First-principles data

1. B3FO9Sr5 (space group Cm, no. 8), cell parameters taken from Ca5B3O9F: DFT-HSE06 calculated band gap 6.23 eV
2. bcc V: TM calculated band gap 0.00 eV [lab value: band gap 0 eV (a metal, no gap)]
3. rock-salt AgCl: GW (G0W0 from PBE) calculated band gap 2.13 eV [lab value: band gap 3.25 eV]
4. HfSSe2TaTe (space group Pm, no. 6), (001)-plane biaxial strain: +2.4%: DFT-HSE06 calculated band gap 0.00 eV
5. rock-salt InP: r2SCAN+rVV10 calculated band gap 0.00 eV [lab value: InP (phase not stated): band gap 1.4 eV (at 0 or 4 K)]
6. Mg3Pd8Pt (space group R-3m, no. 166): DFT-HSE06 calculated band gap 0.00 eV
7. CsCl-type InPd: GAM calculated band gap 0.00 eV [lab value: band gap 0 eV (B2, a metal, no gap)]
8. Ba3FeO9Ta2 (space group P-3m1, no. 164), (0001)-plane biaxial strain: -1.5%: DFT-r2SCAN (remark: doubtful: the run may have ended in a false, metastable or unconverged electronic or spin state) calculated band gap 0.00 eV
9. Cd2Zn3S2Te3 (space group R3m), -1% biaxial strain in the (0001) plane: DFT-HSE06 calculated band gap 0.90 eV
10. AsGa2O7PZn (space group R3, no. 146): DFT-PBEsol calculated band gap 2.73 eV
11. MgZn5S5Se (space group P3m1): DFT-HSE06 calculated band gap 2.81 eV
12. Co2Fe3Ti2 (space group Cm, no. 8): DFT-PBEsol (remark: doubtful) calculated band gap 0.00 eV
13. C4H5NO3 (space group P212121, no. 19): GW (G0W0 from r2SCAN) calculated band gap 7.52 eV
14. Al2Ga2N7Sc3 (space group R3m, no. 160): DFT-HSE06 calculated band gap 1.81 eV
15. Fe4MnPt15 (space group P4/mmm, no. 123): PBEsol+DMFT calculated band gap 0.00 eV
16. F6MgMnRb2 (space group Fm-3m, no. 225), nonmagnetic calculation: vdW-DF-cx calculated band gap 0.00 eV
17. O2PbSr (space group P-3m1, no. 164): DSH calculated band gap 2.11 eV
18. Al4As4SZn (space group R3m, no. 160), (0001)-plane biaxial strain: -3.6%: DFT-r2SCAN calculated band gap 1.40 eV
19. C6H8N2Se2 (space group P21/c, no. 14): rVV10 calculated band gap 0.00 eV
20. NbTe2 (space group P-6m2), -1% uniaxial strain along [1-100]: HISS calculated band gap 0.00 eV [lab value: unstrained NbTe2 (C2/m): band gap 0 eV (a metal, no gap)]
21. Al4Ga4SSe7 (space group P3m1, no. 156), (0001)-plane biaxial strain: +4.5%: DFT (LDA) (remark: doubtful: the gap is so narrow that the bands may be crossed or inverted) calculated band gap 0.11 eV
22. CdSe (space group Fm-3m, no. 225): HSE03 (remark: doubtful) calculated band gap 0.20 eV [lab value: CdSe (hexagonal, P63mc): band gap 1.74 eV]
23. Ca3GeNi7Si (space group R3m, no. 160): DFT-HSE06 calculated band gap 0.00 eV
24. Bi2Cr2Ra (space group I4/mmm, no. 139), pressure: 2 GPa: TPSS calculated band gap 0.00 eV
25. GePt3S4 (space group Pmm2, no. 25): DFT-r2SCAN calculated band gap 0.00 eV
26. SSeSn (space group P-3m1, no. 164): HSE06+D3(BJ) calculated band gap 1.38 eV [lab value: SSeSn (alloy, P-3m1): band gap 1.59 eV (nanostructure, diffuse reflectance)]
27. ordered Si0.5Sn0.5 (space group P63mc, no. 186): DFT-PBEsol (remark: doubtful: the gap is so narrow that the bands may be crossed or inverted) calculated band gap 0.14 eV
28. C2H12Ga2N2 (space group P21/c, no. 14): r2SCAN+D4+SOC calculated band gap 5.20 eV
29. O2SeY4 (space group R-3m, no. 166): DFT-PBEsol calculated band gap 0.00 eV
30. Cu8Pd (space group I4/mmm, no. 139), uniaxial [001] strain of +2.4%: MS2 calculated band gap 0.00 eV
31. thortveitite (Sc2Si2O7) (space group C2/m): DFT-PBEsol calculated band gap 4.41 eV
32. C3H3BrN2O3 (space group P21/m): DFT (LDA) calculated band gap 3.12 eV